{"compound": "CaCu2Ga", "space_group": "P63/mmc", "method": "r2SCAN", "average volume per atom [Å^3/atom]": 18.8}
{"compound": "Cr2RuN", "space_group": "R3m", "method": "r2SCAN", "ε_1 at 633 nm": 1.5, "imaginary relative permittivity (2nk) at 633 nm": 39}
{"compound": "Cu4SiP8", "space_group": "I41/a", "method": "r2SCAN+SOC", "spin splitting of the valence band [meV]": 0.00, "α (VB spin splitting) [eV Å]": 0.00, "conduction band spin-splitting energy [meV]": 0.00, "spin-splitting coefficient α_CB [eV Å]": 0.00}
{"compound": "ErPd2Sn", "space_group": "Fm-3m", "method": "r2SCAN", "perceptual lightness L*": 79, "a* value": -8, "color parameter b*": 28, "C*": 29}
{"compound": "CsZnPuCl6", "space_group": "P312", "method": "r2SCAN+U", "mean atoms-in-molecules (AIM) basin volume for Cs [Å³]": 39.7, "mean atoms-in-molecules (AIM) basin volume for Zn [Å³]": 10.5, "mean atoms-in-molecules (AIM) basin volume for Pu [Å³]": 20.7, "mean atoms-in-molecules (AIM) basin volume for Cl [Å³]": 33.5}
{"compound": "ZrTi5Ru4", "space_group": "P4/mmm", "method": "r2SCAN", "average volume per atom [Å^3/atom]": 15.4}
{"compound": "RhPt3", "space_group": "Pm-3m", "method": "r2SCAN", "modulus of rigidity (G) [GPa]": 84.5, "E [GPa]": 227, "Poisson coefficient": 0.34, "mass density [g/cm3]": 19.1, "B [GPa]": 238, "A_U": 0.43, "measured": "RhPt3 (alloy, Fm-3m): Young's modulus 201.3 GPa (compiled from Darling)"}
{"compound": "LiInTeS4", "space_group": "Imma", "method": "r2SCAN shifted to the HSE06 gap", "a-axis refractive index at 589 nm": 3.53, "real part of the refractive index for E ∥ b at 589 nm": 3.93, "real part of the refractive index for E ∥ c at 589 nm": 3.56}